{"compound": "HfZrC2", "space_group": "R-3m", "system": "+2% biaxial strain in the (0001) plane", "method": "GGA-PBEsol", "lowest optical phonon at the zone centre (negative if imaginary) [cm⁻¹]": 159.8}
{"compound": "ScSbI6", "system": "sheet", "method": "PET-OMat-S (machine-learned potential)", "lowest optical phonon at the zone centre (negative if imaginary) [cm⁻¹]": 30.29}
{"compound": "Nb2GeAs", "space_group": "P63/mmc", "method": "MACE-MPA-0 (machine-learned potential)", "remark": "doubtful: it relaxed to a cell whose proportions differ from the given one's by over 8%", "lowest optical phonon at the zone centre (negative if imaginary) [cm⁻¹]": 89.20}
{"compound": "zinc-blende GaSb", "space_group": "F-43m", "system": "+2% biaxial strain in the (001) plane", "method": "SevenNet-l3i5 (machine-learned potential)", "lowest optical phonon at the zone centre (negative if imaginary) [cm⁻¹]": 170.3}
{"compound": "Hf2MoN3", "space_group": "P-3m1", "method": "PET-OMAD-S (machine-learned potential)", "lowest optical phonon at the zone centre (negative if imaginary) [cm⁻¹]": 102.9}
{"compound": "wurtzite AlN", "space_group": "P63mc", "system": "+0.8% uniaxial strain along [0001]", "method": "PBEsol+D3", "lowest optical phonon at the zone centre (negative if imaginary) [cm⁻¹]": 234.1}
{"compound": "rhombohedral GeS", "space_group": "#160", "method": "GGA-PBE", "lowest optical phonon at the zone centre (negative if imaginary) [cm⁻¹]": 125.9}
{"compound": "AlB2-type TaB2", "system": "+1.5% biaxial strain in the (0001) plane, other dimensions held", "method": "GGA-PBE", "lowest optical phonon at the zone centre (negative if imaginary) [cm⁻¹]": 376.6}
{"compound": "SbI3", "system": "atomically thin sheet", "method": "r²SCAN", "lowest optical phonon at the zone centre (negative if imaginary) [cm⁻¹]": 27.30}
{"compound": "hexagonal WP (tungsten phosphide)", "space_group": "#187", "method": "CHGNet 0.3.0 (machine-learned potential)", "lowest optical phonon at the zone centre (negative if imaginary) [cm⁻¹]": 251.9}
{"compound": "monoclinic NbTi3O8 (niobium titanium oxide)", "space_group": "#8", "method": "MACE-MPA-0 (machine-learned potential)", "lowest optical phonon at the zone centre (negative if imaginary) [cm⁻¹]": 70.00}
{"compound": "CsYV2O6", "space_group": "P4/mmm", "method": "PET-OMat-S (machine-learned potential)", "lowest optical phonon at the zone centre (negative if imaginary) [cm⁻¹]": -232.8}
{"compound": "TaAsCl", "system": "atomically thin sheet", "method": "PET-MAD-S 1.6 (machine-learned potential)", "lowest optical phonon at the zone centre (negative if imaginary) [cm⁻¹]": 135.6}
{"compound": "tetragonal TaTe4 (tantalum telluride)", "space_group": "#124", "method": "GGA-PBE", "lowest optical phonon at the zone centre (negative if imaginary) [cm⁻¹]": 63.01}
{"compound": "YSc4Al2N7", "space_group": "I4mm", "method": "SevenNet-l3i5 (machine-learned potential)", "lowest optical phonon at the zone centre (negative if imaginary) [cm⁻¹]": -236.8}
{"compound": "In6AlP5As2", "space_group": "R3m", "method": "PET-OMat-S (machine-learned potential)", "lowest optical phonon at the zone centre (negative if imaginary) [cm⁻¹]": 28.74}
{"compound": "rock salt TiN", "system": "+1.5% biaxial strain in the (001) plane, other dimensions held", "method": "PET-OMat-S (machine-learned potential)", "lowest optical phonon at the zone centre (negative if imaginary) [cm⁻¹]": 445.7}
{"compound": "orthorhombic InPbI3 (indium lead iodide)", "space_group": "#63", "method": "PET-MAD-S 1.6 (machine-learned potential)", "lowest optical phonon at the zone centre (negative if imaginary) [cm⁻¹]": 14.53}
{"compound": "hexagonal La3CaAs3S", "space_group": "#187", "method": "MACE-MPA-0 (machine-learned potential)", "lowest optical phonon at the zone centre (negative if imaginary) [cm⁻¹]": 46.57}
{"compound": "monoclinic YScAlN3 (yttrium scandium aluminum nitride)", "space_group": "#6", "method": "MACE-MPA-0 (machine-learned potential)", "lowest optical phonon at the zone centre (negative if imaginary) [cm⁻¹]": 111.5}
{"compound": "cubic Zr6PdZn intermetallic", "space_group": "#200", "method": "SevenNet-0 (machine-learned potential)", "lowest optical phonon at the zone centre (negative if imaginary) [cm⁻¹]": 45.67}
{"compound": "marcasite-type RuSb2", "space_group": "Pnnm", "system": "+2% biaxial strain in the (001) plane", "method": "GGA-PBEsol", "lowest optical phonon at the zone centre (negative if imaginary) [cm⁻¹]": 86.00}
{"compound": "cubic TiPtSi (titanium platinum silicide)", "space_group": "#216", "system": "on the lattice of HfPtSi", "method": "GGA-PBEsol", "lowest optical phonon at the zone centre (negative if imaginary) [cm⁻¹]": 209.8, "mean electronic relative permittivity": 19.36, "long-wavelength refractive index (mean over directions)": 4.400, "birefringence (extraordinary less ordinary index)": 0.000}
{"compound": "Ruddlesden-Popper Sr2TiO4", "space_group": "I4/mmm", "system": "at 5 GPa", "method": "GGA-PBEsol", "lowest optical phonon at the zone centre (negative if imaginary) [cm⁻¹]": 124.6}
{"compound": "AgBiS2", "space_group": "R-3m", "method": "GGA-PBE", "lowest optical phonon at the zone centre (negative if imaginary) [cm⁻¹]": 59.01}
{"compound": "4H-SiC", "system": "at 3 GPa", "method": "GGA-PBE", "lowest optical phonon at the zone centre (negative if imaginary) [cm⁻¹]": 190.9, "mean electronic relative permittivity": 7.090, "expt.": "SiC (4-layer polytype, P63mc) at ambient pressure: electronic permittivity 6.78 (along c, fit to measured refractive indices)"}
{"compound": "trigonal Ge2V2Te5", "space_group": "#164", "method": "PET-OMat-S (machine-learned potential)", "lowest optical phonon at the zone centre (negative if imaginary) [cm⁻¹]": -49.09}
{"compound": "rhombohedral ordered PbS0.5Se0.5", "space_group": "#166", "method": "GGA-PBEsol", "lowest optical phonon at the zone centre (negative if imaginary) [cm⁻¹]": 54.84}
{"compound": "tetragonal NbP (niobium phosphide)", "space_group": "#109", "system": "-3% biaxial strain in the (110) plane", "method": "GGA-PBE", "lowest optical phonon at the zone centre (negative if imaginary) [cm⁻¹]": 182.0}
{"compound": "tetragonal VTaC2 (vanadium tantalum carbide)", "space_group": "#123", "method": "r²SCAN", "lowest optical phonon at the zone centre (negative if imaginary) [cm⁻¹]": 199.9}
{"compound": "tetragonal LaTeCl", "space_group": "#129", "system": "-1.2% uniaxial strain along [110]", "method": "PET-OMat-S (machine-learned potential)", "lowest optical phonon at the zone centre (negative if imaginary) [cm⁻¹]": 56.86}
{"compound": "trigonal AlTlPAs", "space_group": "#156", "method": "PET-MAD-S 1.6+D3(BJ) (machine-learned potential)", "lowest optical phonon at the zone centre (negative if imaginary) [cm⁻¹]": 54.22}